Calculated properties

formula, symmetry, system, theory, result, measured
La2LuAlO6, C2/m, -2.4% uniaxial strain parallel to [010], PET-OMat-S (machine-learned potential), E(ε) − E(0) 4.976 meV per atom; uniaxial stress (tension positive) -5.168 GPa, -
B2 TiRu, -, "+3.6% (111) biaxial strain, out-of-plane dimension fixed", MACE-MPA-0 (machine-learned potential), lowest q = 0 optical phonon frequency ν_opt (minus sign if imaginary) 163.7 cm-1, -
HfZrVRe3, P63mc, -1.5% biaxial strain in the (0001) plane, PBE, theoretical VBM–CBM gap 0.00 eV, -
Sr2HfSnO6, I4/m, -1% isotropic strain within the (001) plane, PBEsol, E(ε) − E(0) 2.736 meV per atom; direction-averaged in-plane stress σip (positive for tension) -3.098 GPa, -
zinkosite (ZnSO4), -, -, PBE, a-axis lattice constant 8.702 angstrom; lattice constant b 6.835 angstrom; c 4.845 angstrom; density 3.721 g/cm3; average nearest-neighbour interatomic distance 1.572 angstrom; shortest Zn nearest-neighbour distance 1.990 angstrom, "a = 8.604, b = 6.746, c = 4.774 Å (diffraction, on the paper's own axes), density = 3.883 g/cm³ (zinkosite, 298 K)"
MnCo4Ni3, P-4m2, +3% biaxial strain in the (100) plane, PET-OMat-S (machine-learned potential), E(ε) − E(0) 11.67 meV per atom; direction-averaged in-plane stress σip (positive for tension) 5.162 GPa, -
SiO2, P6_322, "+2.4% (0001) biaxial strain, out-of-plane dimension fixed", PBE, lowest q = 0 optical phonon frequency ν_opt (minus sign if imaginary) -25.96 cm-1, -
VWSe2Te2, P3m1, in the NbWSe2Te2 lattice, r2SCAN, density of states within about 0.4 eV of the Fermi energy 0.199 states/eV per atom; spin polarisation in the vicinity of the Fermi level -11.95 %; largest atomic spin magnetic moment 1.058 μ_B, -
WSiC2, P6_3mc, -, PBE, lowest q = 0 optical phonon frequency ν_opt (minus sign if imaginary) 51.72 cm-1, -
PdAuAg6, P4/mmm, -, r2SCAN, volume 17.0 Å³ per atom, -
Ga2AlN3, Cm, -, AM05, heat of formation -0.93 eV per atom, -
tetradymite-type Sb2SeTe2, R-3m, -, PET-MAD-S 1.6+D3(BJ) (machine-learned potential), volume 31.1 Å³ per atom, "volume = 30.32 Å³/atom (302 K, diffraction)"
TaVMoSi6, P2, -2.4% isotropic strain within the (001) plane, PBE, density of states within about 0.2 eV of the Fermi energy 0.349 states/eV per atom; E(ε) − E(0) 23.34 meV per atom; direction-averaged in-plane stress σip (positive for tension) -11.80 GPa, -
K2La2Ti3O10, I4/mmm, +0.8% biaxial strain in the (110) plane, MACE-MPA-0 (machine-learned potential), E(ε) − E(0) 1.009 meV per atom; direction-averaged in-plane stress σip (positive for tension) 1.457 GPa, -
D022-TiGa3, I4/mmm, -3% uniaxial strain along [110], PBE, density of states within about 0.2 eV of the Fermi energy 0.343 states/eV per atom; average Fermi velocity 5.809 10⁵ m/s; E(ε) − E(0) 12.13 meV per atom; uniaxial stress (tension positive) -8.147 GPa, -
InAlZnO4, R3m, -, PBEsol, theoretical smallest direct gap 1.664 eV, -